Computed values

MACE-MPA-0+D3(BJ) (machine-learned potential) predicts that alpha-BeCl2 ((100) in-plane biaxial strain of +2%) has a lowest optical phonon at the zone centre (negative if imaginary) of 64.18 cm⁻¹. r²SCAN predicts that SrZrSe3 (space group P63/mmc) has a lattice constant a of 7.093 Å, a lattice constant c of 6.408 Å, a density of 4.945 g/cm³, a mean distance to the nearest neighbour of 2.850 Å, a shortest distance from Zr to its first shell of neighbours of 2.676 Å and a longest distance from Zr to its first shell of neighbours of 2.676 Å. GGA-PBEsol gives Pt3Zn3Ge2 (space group Pm) ((001) in-plane biaxial strain of -2.4%) a longest distance from Ge to its first shell of neighbours of 2.694 Å and a strain normal to the (001) plane of 4.200 %. GGA-PBE predicts that GeSi3 (space group P2/m) (uniaxial [100] strain of +1%) (remark: doubtful: the gap is so narrow that the bands may be inverted) has a hole mass (harmonic mean over directions) of 0.200 m_e. MACE-MPA-0 (machine-learned potential) predicts that Cd6S5Se (space group Cm) (remark: without LO-TO splitting) has a top optical phonon of 271 cm⁻¹. rev-vdW-DF2 gives CoPSe3 (space group R-3) a volume of 19.8 Å³ per atom. MACE-MPA-0 (machine-learned potential) predicts that NbRuIrCo (space group Pmmm) has a bulk modulus of 280 GPa. GGA-PBEsol gives a freestanding sheet of Sn2S3Se (uniaxially strained by +6% along a shortest lattice vector, transverse dimensions unchanged) an energy relative to the unstrained cell of 26.47 meV/atom and a uniaxial stress, positive in tension of 3.361 N/m. GGA-PBEsol predicts that CrCS (space group Pmn21) (uniaxial [001] strain of -0.5%) has a volume of 10.7 Å³ per atom. GGA-PBEsol predicts that Fe3IrPt3Ni5 (space group Pmmm) has a density of 13.93 g/cm³, a mean distance to the nearest neighbour of 2.518 Å, a lattice constant a of 3.716 Å, a lattice constant b of 3.722 Å, a lattice constant c of 10.67 Å and a mean distance from the Ir site to its 12 nearest neighbours of 2.684 Å. revPBE gives Cs3Bi2 (space group C2/c) (uniaxial strain ∥ [100]: +1%, transverse dimensions constant) a density of states within about 0.2 eV of the Fermi level of 1.182 states/eV per atom. GGA-PBE gives CsRbClI (space group R3m) (in the CsKClI lattice) a lowest optical phonon at the zone centre (negative if imaginary) of 52.67 cm⁻¹, a mean electronic relative permittivity of 2.655, a long-wavelength refractive index (mean over directions) of 1.630 and a birefringence (extraordinary less ordinary index) of -0.002. HSE06@PBE gives Zn2SeTe (space group P3m1) a calculated smallest direct gap of 1.461 eV. Experimentally, ZnSe0.5Te0.5 (alloy, F-43m) has a band gap of 2.3 eV. GGA-PBE predicts that cubic spinel ZnIn2O4 (uniaxial [111] strain of -1%) has a volume of 13.2 Å³ per atom. SevenNet-l3i5 (machine-learned potential) gives Na2Mg2CS (space group P4mm) ((001) in-plane biaxial strain of +1.5%) an energy relative to the unstrained cell of 1.831 meV/atom and a mean in-plane stress, positive in tension of 1.029 GPa. HSE predicts that LiCrS2 (space group C2/m) has a calculated band gap of 2.11 eV. LDA predicts that CdI2-type VTe2 (uniaxial [0001] strain of +3%) has a net moment of 0.19 μB per atom. SevenNet-l3i5 (machine-learned potential) predicts that Ni4GeSi3 (space group R3) ((0001) biaxial strain, ε∥ = +1%, ε⊥ = 0) has an energy relative to the unstrained cell of 2.533 meV/atom and a mean in-plane stress, positive in tension of 3.268 GPa. PET-OMat-S+D3(BJ) (machine-learned potential) predicts that Y2In3N5 (space group R-3m) has a volume of 13.4 Å³ per atom. GGA-PBEsol gives TaVMoO8 (space group Cm) a hole mass (harmonic mean over directions) of 2.267 m_e. GLLB-SC gives W2Mo2Se3Te5 (space group P3m1) (-0.8% biaxial strain in the (0001) plane) a hole mass (harmonic mean over directions) of 0.727 m_e. PET-OMAD-S (machine-learned potential) gives PtNi7Si4 (space group P-3m1) (pressurized to 5 GPa) a volume of 10.8 Å³ per atom. GFN1-xTB (tight binding) predicts that Ga2AlP2As (space group Imm2) (remark: without LO-TO splitting) has a top optical phonon of 393 cm⁻¹. GGA-PBE gives CePtSi2 (space group Cmcm) ((100) in-plane biaxial strain of -1%) a net moment of 0.08 μB per atom. rev-vdW-DF2 predicts that MoReTe4 (space group P-6m2) has a density of states within about 0.2 eV of the Fermi level of 0.623 states/eV per atom, a spin polarisation near the Fermi level of 13.70 % and a largest spin moment on one atom of 0.336 μB. r²SCAN gives NaFeNb2O6 (space group P4/mmm) (pressurized to 2.5 GPa) a density of states within about 0.2 eV of the Fermi level of 0.357 states/eV per atom, a spin polarisation near the Fermi level of -58.73 % and a largest spin moment on one atom of 3.298 μB. r²SCAN gives W2MoTiSi5 (space group Cm) an energy of formation of -0.28 eV per atom. GGA-PBEsol gives ThO2 (space group P42/mnm) (remark: without LO-TO splitting) a top optical phonon of 659 cm⁻¹. In experiments on ThO2 (Fm-3m), the highest zone-centre phonon is 466 cm⁻¹ (by Raman spectroscopy, on a single crystal). GGA-PBE predicts that Pb8S6SeTe (space group R-3m) has a calculated band gap of 0.52 eV. PET-OMat-S (machine-learned potential) predicts that Al4InN5 (space group R-3m) has a lowest optical phonon at the zone centre (negative if imaginary) of 114.0 cm⁻¹. HSE gives a freestanding sheet of ZrSnS2Se2 a calculated band gap of 0.43 eV. GGA-PBE predicts that CuCoAl2 (space group I4/mmm) has a volume of 12.4 Å³ per atom.